Computed values

## WSSe [P-3m1]
optB88-vdW results
formation enthalpy: -0.77 eV/atom

## AuBiIn [F-43m, cubic]
DFT (PBEsol) results
formation enthalpy: -0.09 eV/atom

## AsIn4Sb3 [P-43m, cubic]
DFT (PBEsol) results
formation enthalpy: -0.09 eV/atom

## GePbSe6Sn4 [C2/m, monoclinic]
rSCAN results
remark: doubtful: it includes the strain energy of another functional's geometry
formation enthalpy: -0.40 eV/atom

## WReS3Te [P3m1]
DFT-LDA results
remark: doubtful: it includes the strain energy of another functional's geometry
formation enthalpy: -0.44 eV/atom

## HfSi2Ta [Pmmm, orthorhombic]
DFT (PBE) results
formation enthalpy: -0.33 eV/atom

## α-NaFeO2 [R-3m]
optB86b-vdW results
remark: not the ground state; doubtful: it includes the strain energy of another functional's geometry
formation enthalpy: -1.51 eV/atom
measured: formation enthalpy -698 kJ/mol, or -1.81 eV/atom (trigonal, 298 K)

## Br2MoN2Nb [P-6m2, hexagonal]
DFT (PBEsol) results
formation enthalpy: -0.10 eV/atom

## O8Si2Sr2Zr [P4bm, tetragonal]
SevenNet-l3i5 (machine-learned potential) results
formation enthalpy: -3.00 eV/atom

## HgMg2STe2 [P3m1, trigonal]
DFT (PBEsol) results
formation enthalpy: -0.70 eV/atom

## IrNi3Si4 [R3, rhombohedral]
r2SCAN meta-GGA results
remark: doubtful: it includes the strain energy of another functional's geometry
formation enthalpy: -0.44 eV/atom

## N2TiZr [P4/mmm, tetragonal]
MACE-MPA-0 (machine-learned potential) results
formation enthalpy: -1.68 eV/atom

## Cd2HgSeTe2 [P3m1, trigonal]
r²SCAN+rVV10 results
remark: doubtful: it includes the strain energy of another functional's geometry
formation enthalpy: -0.42 eV/atom

## ErTaO2S2 [R-3m]
DFT (PBEsol) results
formation enthalpy: -2.03 eV/atom

## Pb3Sr4 [I-43d, cubic]
PET-OMat-S (machine-learned potential) results
formation enthalpy: -0.43 eV/atom

## NbS2TaTe2 [P3m1, trigonal]
MACE-MPA-0 (machine-learned potential) results
remark: doubtful: it includes the strain energy of another functional's geometry
formation enthalpy: -0.69 eV/atom

## Pb2ZrTiO6 [I4mm]
DFT (PBE) results
formation enthalpy: -2.38 eV/atom

## olivine CoO4P
PBE+U results
formation enthalpy: -2.08 eV/atom

## B1 OSr
optB88-vdW results
formation enthalpy: -3.25 eV/atom
measured: formation enthalpy -592 kJ/mol (298 K, Kubaschewski thermochemical tables)

## TiW [Cmmm]
PET-OMat-S (machine-learned potential) results
formation enthalpy: -0.01 eV/atom

## CuK2NbO4 [P-6m2, hexagonal]
DFT (PBEsol) results
formation enthalpy: -1.62 eV/atom

## Cl2I2V [Cmmm, orthorhombic]
PET-OMat-S+D3(BJ) (machine-learned potential) results
formation enthalpy: -1.04 eV/atom

## LiNbO3 [C2/m]
DFT (PBE) results
remark: doubtful: it includes the strain energy of another functional's geometry
formation enthalpy: -2.57 eV/atom
measured: LiNbO3 (rhombohedral, R3c): formation enthalpy -1342 kJ/mol (powder, 298 K, oxide melt solution calorimetry with thermochemical cycle)

## Ge2Sc2Se5 [P-3m1, trigonal]
DFT (PBE) results
remark: doubtful: it includes the strain energy of another functional's geometry
formation enthalpy: -0.99 eV/atom